According to EAM (force field), TaTiAl6 (Cmmm) has a compression modulus of 96 GPa.

According to PET-OMAD-S (machine-learned potential), Ba₂Mg₄SbAs₃ (Cm) has a compression modulus of 43 GPa.

According to PBEsol, CaMg₂Sb₂ (C2/m) has a compression modulus of 43 GPa.

According to PBE, NaCl-type yttrium monoselenide has a compression modulus of 79 GPa. In the lab, YSe (Fm-3m) shows a bulk modulus of 82 GPa.

At the PBEsol level, fcc platinum (under an applied pressure of 10 GPa) shows a compression modulus of 343 GPa. Experimentally, Pt (Fm-3m) at ambient pressure has a bulk modulus of 276.4 GPa (300 K, isothermal, reduced from shock-wave data).

At the PBEsol level, NbWMo₂ (Cmmm) shows a compression modulus of 264 GPa.

At the r2SCAN level, Sr (Fm-3m) shows a compression modulus of 12 GPa. As measured, Sr (Fm-3m) has a bulk modulus of 12 GPa (fcc).

According to PBEsol, Na3As-type sodium antimonide has a compression modulus of 20 GPa.

At the PBEsol level, antifluorite sodium selenide (Fm3̄m) (under biaxial strain of +1% in the (001) plane) shows a compression modulus of 24 GPa.

At the r2SCAN level, α-molybdenum diboride (P6/mmm) shows a compression modulus of 313 GPa. Measurements on it find a bulk modulus of 317 GPa (powder, synchrotron XRD in a diamond anvil cell to 32.1 GPa).

At the PBEsol level, HgAs₂O₆ (P3̄1m) shows a compression modulus of 139 GPa.

According to PET-OMAD-S (machine-learned potential), rock-salt zirconium carbide (Fm3̄m) (under an applied pressure of 3 GPa) has a compression modulus of 229 GPa. Experimentally, ZrC (Fm-3m) at ambient pressure has a bulk modulus of 220 GPa (single crystal, 298 K).

At the PET-OMAD-S (machine-learned potential) level, ScAg₂Al (Fm3̄m) shows a compression modulus of 97 GPa.

According to PET-OMAD-S (machine-learned potential), BaSr₃F₈ (Pm3̄m) has a compression modulus of 67 GPa.

At the PBEsol level, BaSr2Al3Ge3H3 (R3) shows a compression modulus of 52 GPa.

According to PET-OMAD-S (machine-learned potential), TaMo2 (I4/mmm) has a compression modulus of 235 GPa.